With r2SCAN (on a learned potential's structures, which DFT didn't relax again where its forces were small, with any size correction from that potential's own relaxations), we obtain for Li₂MoO₄ (Fd3̄m) (ion: H, by: interstitial, directions: 1) a migration barrier for interstitial H along the easiest path of 0.13 eV.
Calculations on GaV₄Te₄Se₄ (F4̄3m) with r2SCAN+rVV10 yield a formation energy of -0.73 eV/atom.
With HSE06, we obtain for Mg4ZnS5 (I4/m) a theoretical least direct gap of 3.24 eV.
With r2SCAN, we obtain for Ti5AlSn3 (P63/mcm) a volume of 18.2 Å³/atom.
When LaCo4Ga (alloy, P6/mmm) is measured, the ordered moment is 0.6 μB (for Co, 293 K, neutron powder diffraction). With r2SCAN, we obtain for LaCo₄Ga (Cmmm) a largest atomic moment of 1.86 μB, a magnetisation of 0.00 T, a size of the spin polarisation at Fermi level of 0.00 % and a lead of parallel spins over the best other order of -25 meV per magnetic atom.
With r2SCAN, we obtain for the (001) surface plane of SrAu₂SnSe₄ (C222₁) a surface energy of 0.30 J/m2.
With r2SCAN, we obtain for Mg₂Zr₅N₈ (F222) a net magnetic moment of 0.00 μB/atom.
Calculations on an isolated O solute atom in ScZr₃C₃ (Cm) with r2SCAN+rVV10 yield a heat of solution of O on C's site of -6.90 eV, a heat of solution of O on C's site at saturation of 0.11 eV and a change of volume by one atom of O on C's site of -3.6 Å³.